DFT results

| Compound | Symmetry | Method | Theoretical band gap [eV] | observed |
|---|---|---|---|---|
| Rb2ReO4 | C2/m | HSE06 hybrid DFT | 2.2 | - |
| CeNa2F6 | P321, trigonal | HSE06 hybrid DFT | 4.5 | - |
| CeBaK2O4 | P2/m, monoclinic | r2SCAN meta-GGA | 2.4 | - |
| Bi5Ba8As | I-4, tetragonal | HSE06 hybrid DFT | 0.0 | - |
| In2MgSe4 | P-42m, tetragonal | HSE06 hybrid DFT | 2.1 | - |
| SnTiS4 | P2/m, monoclinic | HSE06 hybrid DFT | 0.4 | - |
| La4Bi4O3S8F | I-42m | r2SCAN+rVV10 | 0.0 | - |
| ordered Hf0.5Zr0.5O2 | P4/nbm, tetragonal | HSE06 hybrid DFT | 5.5 | - |
| Zn2Pd4ZrHf | P4/mmm, tetragonal | r2SCAN meta-GGA | 0.0 | - |
| Ba7H12Cl2 | P-6, hexagonal | HSE06 hybrid DFT | 4.5 | - |
| ordered Hg0.2Cd0.8Te | R3m, rhombohedral | GW (G0W0 from r2SCAN) | 1.1 | Hg0.2Cd0.8Te (alloy, F-43m): band gap = 1.05 eV (300 K, optical transmission) |
| H3S2 | P1, triclinic | r2SCAN+rVV10 | 3.7 | - |
| MgMoF6 | R-3 | HSE06 hybrid DFT | 2.3 | - |
| PbSO3 | P21/m, monoclinic | HSE06 hybrid DFT | 4.4 | - |
| Pt2Co2O7 | Fd-3m, cubic | HSE06 hybrid DFT | 0.0 | - |
| Cu3Y3Sb4 | I-43d, cubic | HSE06 hybrid DFT | 0.6 | - |
| In2RuCa8 | C2/m, monoclinic | r2SCAN meta-GGA | 0.0 | - |
| Zr2HfSe6 | P-3m1, trigonal | HSE06 hybrid DFT | 1.0 | - |
| Rb2TlNiF6 | R-3 | HSE06 hybrid DFT | 1.6 | - |
| ordered Mg0.75Zn0.25O | Pm-3m, cubic | GW (G0W0 from r2SCAN) | 5.1 | - |
| GdYV2O8 | I-4m2 | HSE06 hybrid DFT | 4.5 | - |
| C26H30O10 | P-1, triclinic | r2SCAN+rVV10 | 2.4 | - |
| ZnMn3O13P3 | P21/m, monoclinic | r2SCAN+U | 0.9 | - |
| CoSbAs | P21/c, monoclinic | HSE06 hybrid DFT | 0.1 | - |